| compound | space group | case | functional | remark | mean electron effective mass [electron masses] | measured |
|---|---|---|---|---|---|---|
| ordered W0.75Mo0.25S2 | No. 44 | - | vdW-DF-cx | doubtful | 0.55 | - |
| YSc2InN4 | No. 119 | - | vdW-DF | - | 0.34 | - |
| Cs2NaAlCl6 | Fm-3m | - | PBE+D3(BJ) | - | 0.44 | - |
| NaLiY2Se4 | No. 8 | in the unit cell of NaLiY2S4 | LDA | - | 0.37 | - |
| B1 AgBr | - | - | AM05 | - | 0.20 | electron mass = 0.215 m_e |
| KScF4 | No. 119 | - | LDA | - | 2.44 | - |
| ordered Mo0.5W0.5O3 | No. 99 | -1.2% (110) biaxial strain | PBEsol | doubtful: the cells may differ in a second way, such as a distortion that only some of them made, so their differences needn't come from the stated change | 0.30 | - |
| In2SeS | Pmn21 | at 6 GPa | GLLB-SC | - | 0.24 | - |
| InGaAlP3 | No. 156 | - | PBE | - | 0.13 | - |
| ScIn2Ga3N6 | No. 157 | in the unit cell of ScIn2Al3N6 | LDA | - | 0.21 | - |
| YScTa2O8 | C2 | +6.75% shear strain between [100] and [010] | PBE | doubtful | 1.55 | - |
| Ba3Ti2PbO9 | No. 38 | - | PBE | - | 0.55 | - |
| ordered CsCl0.6Br0.4 | No. 65 | - | PBEsol | - | 0.32 | - |
| InGa3O6 | R3 | - | PBE | - | 0.22 | - |
| PbCd5Se6 | P3m1 | - | GLLB-SC | - | 0.20 | - |
| BaSnO2 | No. 99 | - | PBEsol | - | 0.41 | - |